Simulation summary

When Ca3 Se1 Te2 (space group P$\bar{6}$m2, No. 187) is calculated with PET-OMat-S (machine-learned potential), the shear modulus (Hill average) is 22.28 GPa, the Young's modulus (Hill average) is 56.11 GPa, the elastic constant C11 is 66.12 GPa, the elastic constant C12 is 24.85 GPa, the elastic constant C13 is 20.87 GPa and the elastic constant C33 is 85.20 GPa.
We ran PET-OMat-S (machine-learned potential) on Ag1 F6 K1 V1 (space group F$\bar{4}$3m, No. 216) and found that its shear modulus (Hill average) is 10.54 GPa, its Young's modulus (Hill average) is 28.82 GPa, its elastic constant C11 is 57.52 GPa, its elastic constant C12 is 25.29 GPa, its elastic constant C44 is 7.89 GPa and its Poisson's ratio (Hill average) is 0.367.
When Al1 B1 N1 P1 (space group P3m1, No. 156) (at the lattice parameters of AlBNAs) is calculated with DFT (r2SCAN), the shear modulus (Hill average) is 116.5 GPa, the Young's modulus (Hill average) is 268.1 GPa, the elastic constant C11 is 319.5 GPa, the elastic constant C12 is 39.82 GPa and the elastic constant C13 is 28.32 GPa.
When HfMoN2 (space group P-6m2) is calculated with PET-MAD-S 1.6 (machine-learned potential), the shear modulus (Hill average) is 155.4 GPa, the Young's modulus (Hill average) is 382.6 GPa, the elastic constant C11 is 450.8 GPa, the elastic constant C12 is 174.1 GPa, the elastic constant C13 is 94.44 GPa and the elastic constant C33 is 508.8 GPa.
When Bi (R-3m) at ambient pressure is measured, the shear modulus is 12 GPa (cast). When Bi (rhomboedrisch, R-3m) at ambient pressure is measured, the Young's modulus is 33 GPa. We ran PET-OMAD-S (machine-learned potential) on Bi (space group Pm-3m) (at 10 GPa) and found that its shear modulus (Hill average) is 24.78 GPa, its Young's modulus (Hill average) is 68.59 GPa, its elastic constant C11 is 241.2 GPa, its elastic constant C12 is 27.22 GPa and its elastic constant C44 is 3.02 GPa.
We ran PET-OMat-S (machine-learned potential) on Nb2 Si8 Ta1 Zr1 (space group C222, No. 21) and found that its shear modulus (Hill average) is 117.5 GPa, its Young's modulus (Hill average) is 283.2 GPa, its Poisson's ratio (Hill average) is 0.205, its longitudinal speed of sound in a polycrystal is 7.136 km/s, its transverse speed of sound in a polycrystal is 4.347 km/s and its elastic Debye temperature is 577.2 K.
When C2 Si1 Zr1 (space group P3m1, No. 156) is calculated with SevenNet-0 (machine-learned potential) (remark: doubtful: the cell is unstable against strain in DFT), the shear modulus (Hill average) is 60.32 GPa, the Young's modulus (Hill average) is 164.3 GPa, the elastic constant C11 is 297.1 GPa, the elastic constant C12 is 130.2 GPa, the elastic constant C13 is 143.9 GPa and the elastic constant C33 is 367.3 GPa.
When Co2AuCu3Sn6 (space group P312) is calculated with MACE-MPA-0 (machine-learned potential), the shear modulus (Hill average) is 32.10 GPa, the Young's modulus (Hill average) is 85.16 GPa, the elastic constant C11 is 121.0 GPa, the elastic constant C12 is 69.11 GPa, the elastic constant C13 is 52.29 GPa and the elastic constant C33 is 147.6 GPa.
We ran PET-OMAD-S (machine-learned potential) on Hf3 N8 Si3 (space group P31c, No. 159) and found that its shear modulus (Hill average) is 38.20 GPa, its Young's modulus (Hill average) is 106.2 GPa, its elastic constant C11 is 211.1 GPa, its elastic constant C12 is 153.4 GPa, its elastic constant C13 is 111.6 GPa and its elastic constant C33 is 279.5 GPa.
When Ga3 O6 Sc1 (space group R3, No. 146) (at the lattice parameters of Ga$_{3}$AlO$_{6}$) is calculated with MACE-MPA-0 (machine-learned potential), the shear modulus (Hill average) is 91.54 GPa, the Young's modulus (Hill average) is 246.6 GPa, the elastic constant C11 is 430.9 GPa, the elastic constant C12 is 245.0 GPa, the elastic constant C13 is 192.5 GPa and the elastic constant C33 is 336.0 GPa.
When As1 Ge1 P1 Zn1 (space group P3m1, No. 156) is calculated with MACE-MPA-0 (machine-learned potential), the shear modulus (Hill average) is 28.02 GPa, the Young's modulus (Hill average) is 73.48 GPa, the elastic constant C11 is 107.3 GPa, the elastic constant C12 is 55.07 GPa, the elastic constant C13 is 30.57 GPa and the elastic constant C33 is 137.7 GPa.
We ran PET-MAD-S 1.6 (machine-learned potential) on ordered In$_{0.5}$Al$_{0.5}$Sb$_{0.5}$As$_{0.5}$ (space group Pmm2, No. 25) and found that its shear modulus (Hill average) is 26.12 GPa, its Young's modulus (Hill average) is 67.46 GPa, its Poisson's ratio (Hill average) is 0.291, its Vickers hardness (empirical estimate) is 3.945 GPa, its longitudinal speed of sound in a polycrystal is 4.255 km/s and its transverse speed of sound in a polycrystal is 2.310 km/s.
We ran PBE+D3(BJ) on 2H β-GaSe and found that its shear modulus (Hill average) is 18.90 GPa, its Young's modulus (Hill average) is 47.26 GPa, its elastic constant C11 is 92.33 GPa, its elastic constant C12 is 24.66 GPa and its elastic constant C13 is 10.48 GPa.
Measurements on SiO2 (P42/mnm) find a shear modulus of 220.3 GPa (stishovite), a Young's modulus of 531 GPa (ultrasonic sound velocities), a C11 of 453 GPa (stishovite (rutile structure), 298 K), a C12 of 207 GPa (stishovite, Brillouin scattering) and a C13 of 203 GPa (stishovite (rutile structure), 298 K). When rutile-type SiO$_{2}$ is calculated with DFT (PBEsol), the shear modulus (Hill average) is 205.7 GPa, the Young's modulus (Hill average) is 500.1 GPa, the elastic constant C11 is 416.4 GPa, the elastic constant C12 is 202.2 GPa and the elastic constant C13 is 187.9 GPa.
When Ba2 S3 Zn1 (space group P$\bar{6}$, No. 174) is calculated with SevenNet-0 (machine-learned potential), the shear modulus (Hill average) is 8.67 GPa, the Young's modulus (Hill average) is 23.30 GPa, the elastic constant C11 is 46.00 GPa, the elastic constant C12 is 31.98 GPa, the elastic constant C13 is 9.27 GPa and the elastic constant C33 is 38.76 GPa.
We ran DFT (LDA) on YSc2InN4 (space group P4/mmm) and found that its shear modulus (Hill average) is 130.8 GPa, its Young's modulus (Hill average) is 322.9 GPa, its elastic constant C11 is 381.7 GPa, its elastic constant C12 is 93.30 GPa, its elastic constant C13 is 123.2 GPa and its elastic constant C33 is 379.7 GPa.
When ordered Ba$_{0.5}$Ca$_{0.5}$SnO$_{3}$ (space group P4/mmm, No. 123) is calculated with DFT (r2SCAN), the shear modulus (Hill average) is 94.98 GPa, the Young's modulus (Hill average) is 238.9 GPa, the elastic constant C11 is 307.5 GPa, the elastic constant C12 is 98.26 GPa and the elastic constant C13 is 88.78 GPa.
When O3 Sn1 Zr1 (space group R3m, No. 160) is calculated with SevenNet-l3i5 (machine-learned potential), the shear modulus (Hill average) is 40.10 GPa, the Young's modulus (Hill average) is 107.2 GPa, the elastic constant C11 is 202.2 GPa, the elastic constant C12 is 108.1 GPa, the elastic constant C13 is 67.36 GPa and the elastic constant C33 is 133.3 GPa.
We ran MACE-MPA-0 (machine-learned potential) on Al2 In5 Sb7 (space group R3m, No. 160) and found that its shear modulus (Hill average) is 18.47 GPa, its Young's modulus (Hill average) is 48.37 GPa, its elastic constant C11 is 72.29 GPa, its elastic constant C12 is 29.64 GPa, its elastic constant C13 is 24.42 GPa and its elastic constant C33 is 79.75 GPa.
When Pb2HfNbO6 (space group I4/m) is calculated with SevenNet-l3i5 (machine-learned potential), the shear modulus (Hill average) is 49.02 GPa, the Young's modulus (Hill average) is 133.1 GPa, the elastic constant C11 is 211.0 GPa, the elastic constant C12 is 122.8 GPa, the elastic constant C13 is 110.8 GPa and the elastic constant C33 is 299.1 GPa.
When Al2 As3 In1 (space group P3m1, No. 156) is calculated with DFT (r2SCAN), the shear modulus (Hill average) is 38.55 GPa, the Young's modulus (Hill average) is 97.52 GPa, the elastic constant C11 is 127.1 GPa, the elastic constant C12 is 42.96 GPa and the elastic constant C13 is 35.60 GPa.
When Zn3Bi2S2Cl8 (space group C2/m) is calculated with PET-OMAD-S+D3(BJ) (machine-learned potential), the shear modulus (Hill average) is 16.08 GPa, the Young's modulus (Hill average) is 42.45 GPa and the Poisson's ratio (Hill average) is 0.320.
When ordered InP$_{0.5}$Sb$_{0.5}$ (space group P3m1, No. 156) is calculated with DFT (PBEsol), the shear modulus (Hill average) is 23.05 GPa, the Young's modulus (Hill average) is 60.10 GPa, the elastic constant C11 is 82.78 GPa, the elastic constant C12 is 38.51 GPa, the elastic constant C13 is 28.67 GPa and the elastic constant C33 is 103.2 GPa.
We ran MACE-MPA-0 (machine-learned potential) on cuprite-structure Ag$_{2}$O and found that its shear modulus (Hill average) is 3.51 GPa, its Young's modulus (Hill average) is 10.34 GPa, its elastic constant C11 is 65.06 GPa, its elastic constant C12 is 58.59 GPa, its elastic constant C44 is 3.71 GPa and its Poisson's ratio (Hill average) is 0.472.